Task: estimate the DFT (r2SCAN) result for Ca3H2I4 (#139) (at a pressure of 3 GPa).
Answer: V/N 33.7 Å³ per atom

Task: estimate the DFT (r2SCAN) result for La2MgO6Si (#123).
Answer: enthalpy of formation -3.38 eV atom⁻¹

Task: estimate the DFT-PBEsol result for brannerite-type cadmium metavanadate (biaxial ε∥ = +1%, (010) plane).
Answer: cell length a 9.471 angstrom, cell parameter along the b axis 3.518 angstrom, lattice parameter c 7.020 angstrom, volumetric mass density 4.795 g/cm3, avg. NN distance rNN 1.781 angstrom and shortest V–neighbor distance in the first coordination shell 1.677 angstrom
Experiment gives CdV2O6 (C2/m) a = 9.359, b = 3.568, c = 6.98 Å (crystal structure determination, on the paper's own axes). Experiment gives unstrained CdV2O6 (C2/m) a density of 4.28 g/cm³.

Q: What does SevenNet-l3i5+D3(BJ) (machine-learned potential) give for MgSc2SnO6 (Imm2)?
A: The wavenumber of the lowest-lying optical phonon at the Brillouin zone centre (negative if imaginary) is -83.09 cm^-1.

Q: What does DFT-PBE give for AlGa3In4N8 (#6) (biaxial ε∥ = -2%, (001) plane)?
A: The electron effective mass is 0.08 m₀.

Q: What does DFT (LDA) give for Se4SnV (#156)?
A: The mean density of states in a window of roughly ±0.2 eV centred on EF is 0.444 states/eV per atom, the spin polarization ratio near the Fermi energy is 65.35 % and the maximum atom-resolved spin moment is 1.180 μB.

Q: What does DFT-PBEsol give for disilicon dinitride oxide (Si2N2O) (#36) (at a pressure of 10 GPa)?
A: The longest O–neighbour distance in the first coordination sphere is 1.625 angstrom and the change in cell volume is -9.095 %.

Task: estimate the PET-OMat-S (machine-learned potential) result for VFe7B4 (Cmm2).
Answer: arithmetic mean of the Voigt and Reuss shear moduli 130.3 GPa, VRH Young's modulus 321.0 GPa, Poisson's ratio (Voigt–Reuss–Hill average) 0.232, polycrystalline longitudinal elastic wave velocity vl 7.132 km s⁻¹, vt (polycrystal) 4.214 km s⁻¹ and Debye temperature (elastic) 664.6 K